Calculated properties

1. InTe, two-dimensional (2D) nanosheet: hybrid DFT (HSE06) calculated Eg 1.9 eV
2. SnSi3Ge4 (P-43m), -1% biaxial strain in the (001) plane: DFT (PBEsol) calculated Eg 0.2 eV
3. B4 ZnO: WC calculated Eg 0.7 eV [experimental value: band gap = 3.37 eV (300 K)]
4. In2SeS (R3m): DFT (LDA) calculated Eg 0.2 eV
5. Sn2S3Se (Pm), +2% biaxial strain in the (100) plane: hybrid DFT (HSE06) calculated Eg 1.6 eV
6. Ag3In3SnSb (Pmm2), -2.4% uniaxial deformation along [010]: DFT (r2SCAN) calculated Eg 0.0 eV
7. NiAgCu2 (P21/m), biaxial ε∥ = -3%, (010) plane: DFT (PBEsol) calculated Eg 0.0 eV
8. AgInCl4 (C2/m): hybrid DFT (HSE06) calculated Eg 3.2 eV
9. NaSb (P21/c): DFT (PBEsol) calculated Eg 0.4 eV [experimental value: band gap = 0.82 eV]
10. K2HgTiTe4 (I-42m), -4.5% equibiaxial strain in (001), other strain components zero: mBJ calculated Eg 1.4 eV
11. 1T-ZrSe2 (P-3m1): rev-vdW-DF2 calculated Eg 0.2 eV [experimental value: band gap = 1.18 eV]
12. BAlNP (P3m1): HSEsol calculated Eg 0.0 eV